Crystal	Space group	System	Theory	Remark	Result	observed
Hg2Mg4Se3Te3	P3m1	-	PBEsol	doubtful	C44 11.30 GPa; νH 0.381; polycrystalline P-wave velocity 3.331 km s⁻¹; speed of sound (shear waves, polycrystal) 1.461 km s⁻¹; Debye temperature ΘD from the average sound velocity 157.6 K	-
WMoS4	P-3m1	-	rev-vdW-DF2	-	formation enthalpy -1.0 eV per atom	-
ordered LaTa0.5Nb0.5O4	P2, No. 3	-	AM05	-	harmonic average of the effective mass of holes over crystal directions 1.905 m₀	-
ordered Hf0.25Zr0.25Ti0.5N	Pmmm, No. 47	biaxial ε∥ = +0.8%, (010) plane	PBEsol	-	distance from Zr to its farthest first-shell neighbor 2.236 Å; out-of-plane strain ε⊥ for the (010) orientation -0.361 %	-
ZrSSe	P-3m1	-	B3LYP	-	theoretical band gap Eg 1.1 eV	band gap = 1.46 eV (single crystal, n-type, approximate)
rock-salt ScN	Fm-3m, No. 225	-	AM05	-	bulk modulus B0 209 GPa	bulk modulus = 221 GPa (powder, synchrotron XRD in a diamond anvil cell to 53.9 GPa)
WVP2Cl2	P-6m2, No. 187	-	rev-vdW-DF2	-	formation enthalpy -0.1 eV per atom	-
InScO3	R32, No. 155	-	SevenNet-l3i5 (machine-learned potential)	without LO-TO splitting	highest optical phonon frequency at Γ 588 cm^-1	-
ordered SnPtS3.5Se0.5	Cm, No. 8	-	HSE06@PBE	-	theoretical band gap Eg 1.6 eV	-
ordered Hf0.5Zr0.5TaSi2	Pmm2, No. 25	-	LDA	-	density of states within about 0.2 eV of the Fermi energy 0.442 states/eV per atom	-
LaTaO4	P21/c, No. 14	-	r2SCAN	-	volumetric mass density 7.530 g/cm3; average nearest-neighbor distance ⟨dNN⟩ 2.033 Å; unit-cell parameter a 5.837 Å; length of lattice vector b 5.215 Å; lattice parameter c 5.753 Å; conventional unit-cell parameter β 104.8 °	-
ordered TlMg0.5Zn0.5H3	Fm-3m, No. 225	-	PBEsol	-	volumetric mass density 7.057 g/cm3; average nearest-neighbor distance ⟨dNN⟩ 2.051 Å; unit-cell parameter a 7.802 Å; Tl-site bond length averaged over the 12 nearest neighbours 2.760 Å	-
HfTaSe2Te2	-	2D slab, +4% uniaxial strain along the shortest lattice vector, other dimensions fixed	PBE	-	theoretical band gap Eg 0.0 eV	-
wurtzite SiC	-	under uniaxial strain of -1.5% in the [0001] direction	r2SCAN	-	lowest optical phonon frequency at Γ (imaginary shown as negative) 271.0 cm^-1	-
NaCuSe	P4/nmm, No. 129	-	CHGNet 0.3.0 (machine-learned potential)	-	mean atomic volume 19 Å³ per atom	volume = 19.11 Å³/atom (diffraction)
BaCoSnSe4	I-4, No. 82	-	PBE	-	total magnetic moment per atom 0.4 μB/atom	-
ordered Ge0.75Si0.25	P63mc, No. 186	-	PBE0	-	theoretical Eg (direct) 1.524 eV	-
BN	Fmm2, No. 42	+2.4% [100] uniaxial strain, lateral dimensions fixed	LDA	-	harmonic average of the effective mass of holes over crystal directions 0.916 m₀; E(ε) − E(0) 13.66 meV atom⁻¹; tension-positive uniaxial stress 20.20 GPa	-
HfZrWMo3	R3m	-3% biaxial strain in the (0001) plane	r2SCAN	-	theoretical band gap Eg 0.0 eV	-
Ti3W3C2N4	P3m1	-	MACE-MPA-0 (machine-learned potential)	-	bulk modulus B0 276 GPa	-
BaNa2S2	P-3m1	-	PBEsol	-	volumetric mass density 3.118 g/cm3; average nearest-neighbor distance ⟨dNN⟩ 2.874 Å; unit-cell parameter a 4.542 Å; lattice parameter c 7.375 Å; Na-site bond length averaged over the 4 nearest neighbours 2.810 Å	-
CoPdSi2	P21, No. 4	-	LDA	-	formation enthalpy -0.5 eV per atom	-
AlB7P8	Pmm2, No. 25	under 1 GPa	r²SCAN+D3(BJ)	-	mean atomic volume 16 Å³ per atom	-
rhombohedral Sb	R-3m	-	PBE	-	mean atomic volume 32 Å³ per atom	volume = 30.20 Å³/atom (diffraction)
GaIn2BP4	Pm, No. 6	[010]–[001] shear strain: +3%	HSE06@PBE	-	theoretical Eg (direct) 0.801 eV	-
AlBN2	Cm	+0.8% biaxial strain in the (100) plane	HSE06@PBE	-	theoretical Eg (direct) 4.713 eV	-
TiMn2 Laves phase	-	-	PET-OMat-S (machine-learned potential)	-	formation enthalpy -0.3 eV per atom	formation enthalpy = -86.75 kJ/mol (298 K, drop calorimetry)
PtNi7Si8	Cm, No. 8	under uniaxial strain of +3% in the [010] direction	r²SCAN+rVV10	doubtful	E(ε) − E(0) 3.672 meV atom⁻¹	-
ZnSiN2	P3m1, No. 156	-	vdW-DF-cx	-	lowest optical phonon frequency at Γ (imaginary shown as negative) 168.8 cm^-1	-
Ba3ZrNb2O9	P4/mmm, No. 123	-	PBEsol	-	volumetric mass density 6.602 g/cm3; average nearest-neighbor distance ⟨dNN⟩ 2.218 Å; unit-cell parameter a 4.114 Å; lattice parameter c 12.38 Å; Nb-site bond length averaged over the 6 nearest neighbours 2.050 Å	-
BaPbZr2O6	P4/mmm	+0.5% biaxial strain in the (001) plane	LAK	-	theoretical Eg (direct) 3.922 eV	-
Ga6P5As	Cm, No. 8	-	PBEsol	-	harmonic average of the effective mass of holes over crystal directions 0.187 m₀	-